Simulation summary

DFT (r2SCAN) gives Na$_{2}$CdGe$_{2}$Se$_{6}$ (Cc, no. 9) a formation enthalpy of -0.73 eV per atom. r2SCAN+rVV10 gives CsGaP (P21/c) a formation enthalpy of -0.45 eV per atom. DFT (r2SCAN) predicts that V$_{64}$AgAl$_{31}$C$_{32}$ (P$\bar{6}$m2, no. 187) has a formation enthalpy of -0.58 eV per atom. hybrid DFT (HSE06) gives Sb2O2(SO4) (C2/c) a formation enthalpy of -1.28 eV per atom. DFT (r2SCAN) gives Pd16S7 (I-43m) a formation enthalpy of -0.32 eV per atom. In experiments on Pd16S7 (I-43m), the formation enthalpy is -579 kJ/mol (give or take 0.016, at 298 K, by high-temperature mixing calorimetry). DFT-PBEsol gives Cu$_{15}$Te$_{8}$ (P3m1, no. 156) a formation enthalpy of -0.03 eV per atom. r2SCAN+rVV10 gives Ti3TaIn2 (Cmmm) a formation enthalpy of -0.19 eV per atom. DFT (r2SCAN) predicts that Co$_{4}$Ni$_{3}$ (R$\bar{3}$m, no. 166) has a formation enthalpy of 0.01 eV per atom.